DFT results

We ran PBE on rhombohedral La2GeTe in R-3m, No. 166 and found that its magnetization M is 0.0 μB per atom.
We ran r2SCAN on hexagonal Ca2YbBe3Si3 (calcium ytterbium beryllium silicide) in P-6m2, No. 187 and found that its calculated E_g is 0.0 eV.
We ran r2SCAN on Li7BiO6 in R3 and found that its mass per unit volume is 4.29 g/cc, its energy relative to competing phases is 16 meV per atom and its cohesive energy is 3.98 eV atom⁻¹.
When hexagonal Zn2InGaO5 (zinc indium gallium oxide) in P63/mmc, No. 194 is calculated with r2SCAN, the mass per unit volume is 6.22 g/cc, the energy relative to competing phases is 19 meV per atom and the cohesive energy is 4.31 eV atom⁻¹.
When monoclinic Na2CuMnCl6 (sodium copper manganese chloride) in P21/c, No. 14 is calculated with r²SCAN+rVV10, the heat of formation is -1.6 eV atom⁻¹.
When trigonal SiI2 in P-3m1, No. 164 is calculated with rev-vdW-DF2, the heat of formation is -0.1 eV atom⁻¹.
We ran r²SCAN+rVV10 on CuAlP2Se6 in R3 and found that its average volume per atom is 23 Å³ per atom.
When tetragonal BaYCo4P4 (barium yttrium cobalt phosphide) in P4/mmm, No. 123 is calculated with r2SCAN, the average volume per atom is 16 Å³ per atom.
We ran PBE on orthorhombic AgMgVF6 (silver magnesium vanadium fluoride) in Imma, No. 74 and found that its heat of formation is -2.6 eV atom⁻¹.
When rhombohedral PbHfO3 (lead hafnium oxide) in R3c, No. 161 is calculated with r2SCAN, the calculated E_g is 3.5 eV. Measurements on PbHfO3 (perovskite, Pbam) find a band gap of 3.4 eV (optical measurement).
We ran r2SCAN on tetragonal CsFeTe2 (cesium iron telluride) in I-4m2, No. 119 and found that its average volume per atom is 36 Å³ per atom.
We ran r²SCAN+U+rVV10 on triclinic CsCoI4 (cesium cobalt iodide) in P-1, No. 2 and found that its average volume per atom is 42 Å³ per atom.
When tetragonal intermetallic LaIrGa in P4/nmm, No. 129 is calculated with PBE, the heat of formation is -0.7 eV atom⁻¹.
When trigonal AsSeS in P3121, No. 152 is calculated with r2SCAN, the heat of formation is -0.1 eV atom⁻¹.
We ran HSE06 on triclinic Li3Lu2Cl9 (lithium lutetium chloride) in P1, No. 1 and found that its calculated smallest valence-to-conduction band separation at the same k-point is 6.48 eV.
When monoclinic CsLaHf2S6 (cesium lanthanum hafnium sulfide) in C2/m, No. 12 is calculated with r2SCAN, the average volume per atom is 33 Å³ per atom.
When rhombohedral V3Cr2Al2C3 (vanadium chromium aluminum carbide) in R-3m, No. 166 (spin polarisation off) is calculated with r2SCAN, the mass per unit volume is 5.29 g/cc, the cohesive energy is 5.48 eV atom⁻¹ and the total DOS at the Fermi energy is 0.70 per eV per atom.
When rhombohedral NaBe2BO3F2 in R32, No. 155 is calculated with r2SCAN, the average volume per atom is 10 Å³ per atom. Experiment gives NaBe2BO3F2 (C2) a volume of 10.66 Å³/atom (diffraction).
We ran r2SCAN on tetragonal Li2AuF5 (lithium gold fluoride) in I4/mcm, No. 140 and found that its calculated E_g is 2.2 eV.
When tetragonal AcMnGe (actinium manganese germanide) in I41md, No. 109 is calculated with r2SCAN, the magnetisation μ_0M computed with the r²SCAN functional is 0.00 T.
We ran r²SCAN+rVV10 on trigonal Li3LaSb2 (lithium lanthanum antimonide) in P-3m1, No. 164 and found that its magnetization M is 0.0 μB per atom.
When trigonal NaFe2F6 (sodium iron fluoride) in P-31c, No. 163 is calculated with r²SCAN+U, the heat of formation is -2.7 eV atom⁻¹.
When monoclinic Cu2Zn2Al4Te9 (copper zinc aluminum telluride) in C2, No. 5 is calculated with HSE06, the calculated smallest valence-to-conduction band separation at the same k-point is 2.19 eV.
When orthorhombic intermetallic TcMn6Ir6 in Pmmm, No. 47 is calculated with r2SCAN, the magnetization M is 0.0 μB per atom.